How well do first-principles methods describe α-SnS?

Cohesive energy. Calculations give 3.57 eV/atom with PBE, 3.56 eV/atom with RPA, on the r2SCAN+rVV10 structure, 3.55 eV/atom with the RPA on formation and cohesion (on r2SCAN's orbitals), 3.63 eV/atom with diffusion Monte Carlo on cohesion (with LDA's fixed nodes), 3.66 eV/atom with diffusion Monte Carlo, on the r2SCAN+rVV10 structure, 3.768 eV/atom with AFQMC on cohesion (with the RPA's size correction), 3.77 eV/atom with AFQMC, on the r2SCAN+rVV10 structure, 3.58 eV/atom with r2SCAN and 3.79 eV/atom with r2SCAN+rVV10. In the lab it is 682 kJ/mol, or 3.53 eV per atom (heats of formation).

Shear modulus. Calculations give 10.25 GPa with vdW-DF2, 26.9 GPa with LDA, 18 GPa with r2SCAN, 22 GPa with r2SCAN+rVV10, 20.74 GPa with rev-vdW-DF2 and 17.86 GPa with rVV10. In the lab it is 14.5 GPa (ultrasonic pulse echo) and 23.11 GPa (polycrystal, 97% dense, ultrasonic speeds).

Debye temperature. Calculations give 168 K with vdW-DF2, 217 K with r2SCAN0, 242 K with PBEsol, 219 K with PBE0, 231 K with vdW-DF3-opt2, 200 K with PBE, 254 K with LDA, 227 K with OFR2, 179 K with LAK, 266 K with HSE06+D3, 217 K with optB88-vdW, 83.3 K with BLYP, 229 K with r2SCAN+D3 and 209 K with r2SCAN. Experiment gives 270 K (orthorhombic, 80 K) and 190 K (effective lattice temperature seen by Sn, high-temperature region, 119Sn Mössbauer recoil-free fraction).